At the DFT (LDA) level, hexagonal V₄InAlC₂ (vanadium indium aluminum carbide) (P6̄m2, No. 187) shows a density of states within about 0.4 eV of the Fermi energy of 0.626 states/eV per atom.

At the DFT (r2SCAN) level, Ca2Mg3Zn (P63/mmc) shows a theoretical energy band gap of 0.00 eV.

According to hybrid DFT (HSE06), a neutral O vacancy (1-fold site) in hexagonal SiBi₃O₇ (P6₃, No. 173) (relative to the pure elements, supercell of 44 atoms) (remark: doubtful: it includes the strain energy of another functional's geometry) has an energy of formation of 0.87 eV.

According to DFT (r2SCAN), a slab cut parallel to the (111) plane of K₂VBr₆ (potassium vanadium bromide) (slab thickness of about 12 Å, indexed in the ordered cell, K atoms nearest the surface replaced with Ag) has a net magnetization of 0.11 Bohr magnetons per atom.

According to DFT (PBEsol), a neutral Bi vacancy (site 3 of 4) in triclinic Ge₂Bi₂Te₅ (P1, No. 1) (relative to the pure elements, supercell of 36 atoms) has an energy of formation of 1.31 eV.

According to DFT (PBEsol), LaFe4Cu3O12 (Im-3) has a density of states within about 0.4 eV of the Fermi energy of 0.569 states/eV per atom, a spin polarization near the Fermi level of -23.70 % and a highest spin moment of any atom of 2.272 μ_B. Experiment gives it an ordered moment of 4 μB (for Fe, 50 K, neutron powder diffraction).

At the hybrid DFT (HSE06) level, a (112̄0)-oriented rhombohedral Sc₂SeS surface (R3m, No. 160) (5.5 Å slab) (remark: doubtful: it includes the strain energy of another functional's geometry) shows a surface energy of 1.07 J/m².

At the hybrid DFT (HSE06) level, a Fe-on-Ni substitution (site 3 of 5) in tetragonal TaMn₃Ni₁₂ intermetallic (P4/mmm, No. 123) (dopant: Fe, 8.33%) shows a density of states within about 0.4 eV of the Fermi energy of 0.283 states/eV per atom, a spin polarization near the Fermi level of -20.76 %, a total spin magnetic moment of the cell of 20.1 μ_B and a highest spin moment of any atom of 4.046 μ_B.